Simulation summary

Q: What does CAM-B3LYP give for wurtsalt ZnZrN2 (P3m1) (at 5 GPa)?
A: The theoretical Eg (direct) is 6.974 eV.

Task: estimate the PBEsol result for Ba2PdSr3 (Immm) (-2.4% equibiaxial strain in (001), other strain components zero).
Answer: lowest zone-center optical phonon frequency (negative if imaginary) 29.13 cm^-1

Q: What does EAM (force field) give for Al7Cu2 (P-31m)?
A: The lowest zone-center optical phonon frequency (negative if imaginary) is 105.5 cm^-1.

Task: estimate the PET-MAD-S 1.6 (machine-learned potential) result for iridium diboride (Pmmn).
Answer: ΔHf -0.1 eV/atom

Task: estimate the r2SCAN+D3(BJ)-ATM result for NaLiSn2Br6 (R3).
Answer: theoretical band-gap energy 3.0 eV

Task: estimate the HSE06 result for NiSnF6 (R-3).
Answer: theoretical band-gap energy 5.4 eV

Q: What does HSE06 give for HgMgSeTe (P3m1)?
A: The ΔHf is -0.7 eV/atom.

Task: estimate the HSE06 result for Cd2Cs2SnTe4 (C2/m) (uniaxial strain ∥ [100]: -1%).
Answer: theoretical band-gap energy 1.6 eV

Q: What does rVV10 give for Ga6SSe5 (P3m1) (uniaxial strain ∥ [1-100]: +1.6%) (remark: without LO-TO splitting)?
A: The highest-frequency Γ mode without LO–TO splitting is 300 cm^-1.

Q: What does PET-OMAD-S (machine-learned potential) give for AsBSi2 (I-42d)?
A: The volume per atom is 16 Å^3/atom.

Q: What does LDA give for Cr2Zn (I4/mmm) (remark: not the ground state; doubtful)?
A: The mean density of states in a window of roughly ±0.2 eV centred on EF is 0.777 states/eV per atom and the Fermi-surface average of vF is 2.125 10⁵ m/s.

Task: estimate the HSE06 result for CoO6PbRu (P312) (pressurized to 6 GPa).
Answer: volume per atom 11 Å^3/atom

Task: estimate the PBEsol result for TiSiC2 (R3m) (at 3 GPa).
Answer: lattice parameter a 3.153 Å, lattice constant c 15.91 Å, density 3.635 g/cm3, mean nearest-neighbour distance 1.918 Å, smallest first-neighbour distance of silicon 1.891 Å and longest center-to-vertex distance in the Si coordination polyhedron 1.908 Å

Q: What does PBEsol+SOC give for NbTi2 (Fd-3m)?
A: The mean density of states in a window of roughly ±0.2 eV centred on EF is 1.869 states/eV per atom, the largest atomic spin magnetic moment is 0.507 μ_B and the maximum on-site orbital magnetic moment (absolute value) is 0.007 μ_B.

Q: What does MACE-MPA-0 (machine-learned potential) give for Ga2In3P2Sb3 (C2) (+1.6% (010) biaxial strain)?
A: The volume per atom is 30 Å^3/atom.

Task: estimate the rVV10 result for Hg3As2Cl2 (P-1).
Answer: directionally averaged hole effective mass (harmonic mean) 0.216 m_0, GH 7.48 GPa, modulus of elasticity (Hill average) 20.24 GPa and Hill-averaged Poisson ratio 0.352

Task: estimate the Stillinger-Weber (force field) result for cadmium telluride (strained +3% in shear between [001] and [110]) (remark: without LO-TO splitting).
Answer: highest-frequency Γ mode without LO–TO splitting 170 cm^-1
When unstrained CdTe (F-43m) is measured, the highest zone-centre phonon is 141 cm⁻¹ (Raman scattering).

Task: estimate the r2SCAN+D3(BJ) result for BrCl2Ga (C2/m) (pressurized to 1.5 GPa).
Answer: volume per atom 27 Å^3/atom

Q: What does r2SCAN give for CCo2RuSc (P4/mmm) (+2% equibiaxial strain in (001), other strain components zero)?
A: The magnetic moment per atom is 0.4 μB/atom.

Task: estimate the PBEsol result for Ag2S3Si (Cc) (pressurized to 2 GPa).
Answer: lowest zone-center optical phonon frequency (negative if imaginary) 22.56 cm^-1, mean clamped-ion dielectric constant 7.676 and static refractive index n(0) averaged over directions 2.771

Q: What does r2SCAN give for RbLi2YCl6 (R-3) (at 6 GPa)?
A: The lattice parameter a is 6.210 Å, the lattice constant c is 21.12 Å, the density is 2.832 g/cm3, the mean nearest-neighbour distance is 2.490 Å, the smallest first-neighbour distance of rubidium is 2.982 Å and the longest center-to-vertex distance in the Rb coordination polyhedron is 2.982 Å.

Task: estimate the N12 result for Ti5In (P4/mmm).
Answer: volume per atom 17 Å^3/atom

Q: What does PBEsol give for AlIn2P2Sb (P3m1) (remark: without LO-TO splitting)?
A: The highest-frequency Γ mode without LO–TO splitting is 340 cm^-1.

Task: estimate the HSE06 result for Ga5Mg (R32).
Answer: theoretical band-gap energy 0.0 eV

Task: estimate the r2SCAN result for Bi4CdSb4Se (R3m).
Answer: theoretical band-gap energy 0.0 eV

Task: estimate the PBEsol result for As2SSc3 (Immm) (-1% (100) biaxial strain).
Answer: energy difference ΔE with respect to the unstrained lattice 2.414 meV per atom and average in-plane stress (tensile positive) -2.071 GPa

Q: What does r2SCAN give for BeMg3Te4 (Cm)?
A: The volume per atom is 31 Å^3/atom.

Task: estimate the r2SCAN result for Cl3I3InNa3 (P1).
Answer: mean clamped-ion dielectric constant 3.318 and static refractive index n(0) averaged over directions 1.821

Q: What does CAM-B3LYP give for K2Li2SSe (P4mm)?
A: The theoretical Eg (direct) is 6.642 eV.

Task: estimate the PBEsol result for C3NbTa4V (P3m1).
Answer: elastic tensor component C44 107.7 GPa, Hill-averaged Poisson ratio 0.279, longitudinal sound velocity vl (polycrystalline) 5.851 km s⁻¹, transverse wave speed cT in a polycrystalline solid 3.241 km s⁻¹ and Debye characteristic temperature from elastic data 455.0 K

Q: What does DD-r2SCANH give for Ge2SSeSn2Te2 (Pm)?
A: The theoretical band-gap energy is 0.8 eV.

Q: What does HSE06 give for GaB2As3 (P3m1) (on the lattice of GaB2P3) (remark: doubtful)?
A: The theoretical band-gap energy is 0.2 eV.